Calculated properties

r2SCAN+U+rVV10 gives copper diselenite (C2/c, No. 15) a volume of 13.5 Å³/atom. When CuSe2O5 (C2/c) is measured, the volume is 13.97 Å³/atom (292 K, diffraction).

r²SCAN predicts that Co2LiV (Fm-3m, No. 225) has a volume of 11.0 Å³/atom.

r²SCAN predicts that Ni2SiTa (P63/mmc, No. 194) has a volume of 12.7 Å³/atom.

r²SCAN gives calcium metaborate (P21/c, No. 14) a volume of 9.0 Å³/atom. When CaB2O4 (Pccn) is measured, the volume is 10.35 Å³/atom (diffraction).

r2SCAN+rVV10 predicts that Br6PoRu (P-31m, No. 162) has a volume of 30.8 Å³/atom.

r²SCAN gives Al2RhSe5 (C2/m) a volume of 22.2 Å³/atom.

r2SCAN+D4 gives C20H2O10N20Se18 (P-1, No. 2) a volume of 16.3 Å³/atom.

r²SCAN gives AsCFe2Y (Cmcm, No. 63) a volume of 14.3 Å³/atom.

r2SCAN+rVV10 predicts that BiGeSe4 (C2/c, No. 15) has a volume of 30.4 Å³/atom.

r²SCAN gives F6HfZn (R-3, No. 148) (spin polarisation off) a volume of 14.5 Å³/atom.

r²SCAN gives AsNdOV (P4/nmm, No. 129) a volume of 18.1 Å³/atom.

r²SCAN gives Al5Os8Re2Ta5 (I4/mmm, No. 139) a volume of 14.9 Å³/atom.

r²SCAN gives Ca2LiMn2P3 (P63/mmc, No. 194) a volume of 19.6 Å³/atom.

r2SCAN+rVV10 gives ullmannite-type IrSbSe a volume of 19.9 Å³/atom.

r²SCAN gives oP10-chromium tetraboride a volume of 7.3 Å³/atom. Experiment gives CrB4 (Immm) a volume of 7.48 Å³/atom (293 K, diffraction).

r²SCAN predicts that Al4As4CaS (Pmm2, No. 25) has a volume of 23.1 Å³/atom.

r2SCAN+rVV10 gives F8MgMo (P-1, No. 2) a volume of 12.9 Å³/atom.

r2SCAN+rVV10 gives CuGe2O5 (Pmma, No. 51) a volume of 9.7 Å³/atom.

r2SCAN+rVV10 predicts that LaHfSbO6 (C2) has a volume of 13.9 Å³/atom.

r²SCAN predicts that AlFe4GeSi4 (Pmma, No. 51) (spin polarisation off) has a volume of 11.9 Å³/atom.

r²SCAN predicts that Li7O3 (R-3m, No. 166) has a volume of 9.1 Å³/atom.

HSE gives BiFe2LaO6 (R3, No. 146) a volume of 12.2 Å³/atom.

r²SCAN gives CaSi2Sr4 (C2/m, No. 12) a volume of 35.4 Å³/atom.

r²SCAN predicts that BaNi3Se4 (P-1, No. 2) has a volume of 21.7 Å³/atom.